Calculated properties

With HSE03, we obtain for Au2NaClBr2 [P3m1] (at 1 GPa) a computed band gap of 0.85 eV.
Calculations on trigonal titanium tantalum nitride (TiTaN2) [P3m1] (+1.6% biaxial strain parallel to (0001)) with DFT-r2SCAN yield a strain perpendicular to the (0001) plane of -1.566 %.
Calculations on orthorhombic Ta-W-Mo compound TaWMo [Fmm2] (-1.6% biaxial strain parallel to (001)) with EAM (force field) yield a volume per atom of 16.1 Å^3/atom.
With DFT-r2SCAN, we obtain for hexagonal ordered VS1.5Se0.5 [P-6m2] (P-6m2-ordered, unlike-pair fraction 20%) (remark: doubtful: it includes the strain energy of another functional's geometry) an E_form of -0.98 eV per atom.
With MACE-MPA-0 (machine-learned potential), we obtain for rhombohedral Ca-Ag-Bi compound CaAg4Bi2 [R-3m] a volume per atom of 23.8 Å^3/atom.
Calculations on CaPtGa [Pnma] (-1% uniaxial strain along [100]) with PET-OMat-S (machine-learned potential) yield a volume per atom of 20.3 Å^3/atom. When unstrained CaPtGa (Pnma) is measured, the volume is 20.14 Å³/atom (diffraction).
With HSEsol, we obtain for HfTi3O8 [Cmmm] (-0.75% uniaxial strain along [010]) a computed minimum direct energy gap of 3.575 eV.
Calculations on Au2Pb [Fd-3m] (+0.8% biaxial strain in the (001) plane) with EAM (force field) yield a frequency of the lowest Γ-point optical mode (negative values denote imaginary frequencies) of 43.68 cm^-1.
Calculations on BiSbO4 [Cmmm] with DFT-r2SCAN yield a computed band gap of 1.34 eV.
Calculations on cubic In-Bi compound In3Bi [Fm-3m] with DFT-PBE (remark: without LO-TO splitting) yield a highest-frequency Γ mode without LO–TO splitting of 74 cm^-1.
Calculations on orthorhombic yttrium gallium lead arsenide (Y2GaPb2As) [Amm2] (constrained to the Y2GaSn2As lattice) with DFT-PBE yield an average nearest-neighbor distance of 2.946 Å and an average distance from the Pb site to its 10 nearest neighbors of 3.176 Å.
Calculations on LiMg5O3F5 [R3m] with DFT-PBEsol yield a computed minimum direct energy gap of 3.970 eV.
Calculations on orthorhombic GeF2 [Pnma] with PET-OMAD-S (machine-learned potential) yield a volume per atom of 15.2 Å^3/atom. In the lab, GeF2 (P212121) shows a volume of 16.73 Å³/atom (diffraction).
Calculations on monoclinic Cu-Zn compound Cu7Zn [P2/m] with GFN1-xTB (tight binding) yield a bulk modulus B of 52 GPa.
Calculations on orthorhombic ordered Sn0.5Si0.5O2 [Cmmm] (-1% biaxial strain parallel to (001)) with rigid-ion Morse (force field) yield a volume per atom of 10.0 Å^3/atom.
With WC, we obtain for calcite-type NiCO3 (+0.5% biaxial strain parallel to (0001)) a magnetic moment of 0.00 μ_B/atom.
Calculations on monoclinic Co-Pt-Ni compound CoPt2Ni3 [Cm] (+0.8% biaxial strain parallel to (100)) with DFT-PBEsol yield a magnetic moment of 0.75 μ_B/atom.
Calculations on monoclinic tantalum niobium nitride (Ta2NbN3) [Cm] (-2.4% biaxial strain parallel to (001)) with DFT-PBE yield a volume per atom of 10.6 Å^3/atom.
With DFT-r2SCAN, we obtain for scheelite NaReO4 (constrained to the AgReO4 lattice) an average electron effective mass of 3.02 m0.
With DFT-PBEsol, we obtain for Mn3Co2NiSi6 [Cmmm] (on the lattice of Mn3Co2NiGe6) an average nearest-neighbor distance of 2.428 Å and an average distance from the Si site to its 6 nearest neighbors of 2.448 Å.
Calculations on orthorhombic Ti-Ta-Ru-Al compound Ti2Ta2Ru5Al [Amm2] ([001] axis strained uniaxially by +1%) with MACE-MPA-0 (machine-learned potential) yield a volume per atom of 14.9 Å^3/atom.
With DFT-PBE, we obtain for Ca2NdIn [Fm-3m] a mass per unit volume of 4.316 g/cc, an average nearest-neighbor distance of 3.487 Å, a cell parameter a of 8.052 Å and an average distance from the Ca site to its 8 nearest neighbors of 3.487 Å.
With PW91, we obtain for Y2ScInN4 [I-4m2] (+3% biaxial strain in the (001) plane) an average electron effective mass of 0.36 m0.
Calculations on a nanosheet of gold indium sulfide (AuInS2) (constrained to the AuInSe2 lattice) with PW91 (remark: doubtful) yield a density of states within about 0.2 eV of the Fermi energy of 0.140 states/eV per atom.
Calculations on rhombohedral ordered In0.2Ga0.4Al0.4P [R3m] with PET-MAD-S 1.6 (machine-learned potential) yield a bulk modulus B of 76 GPa.
Calculations on tetragonal strontium nickel arsenide (SrNi2As2) [I4/mmm] (+2% biaxial strain parallel to (001)) with DFT (LDA) yield a density of states within about 0.2 eV of the Fermi energy of 0.565 states/eV per atom.
With LDA+U, we obtain for tetragonal tin strontium titanium oxide (SnSrTi2O6) [P4/mmm] a volume per atom of 11.7 Å^3/atom.
With HSE06@PBE, we obtain for orthorhombic Si2GeO6 [C222] (+1% biaxial strain parallel to (001)) a computed band gap of 6.36 eV.
Calculations on rhombohedral ordered InTe0.5S0.5 [R-3m] with PET-OMat-S (machine-learned potential) yield a bulk modulus B of 47 GPa.
With GFN1-xTB (tight binding), we obtain for titanium nitride (TiN) (-0.75% biaxial strain parallel to (001)) a strain energy E_s of 0.882 meV per atom and a direction-averaged in-plane stress σ_ip (positive for tension) of -2.975 GPa.
Calculations on HfSSe [P3m1] (-3% uniaxial strain along [0001]) with GW (G₀W₀@PBE) yield a computed minimum direct energy gap of 2.338 eV.
With PBE+D3(BJ), we obtain for orthorhombic tantalum tungsten molybdenum selenide (TaWMo2Se8) [Pmm2] (+1% biaxial strain parallel to (010)) a first-shell Ta bond distance (max.) of 2.575 Å and a strain perpendicular to the (010) plane of -0.353 %.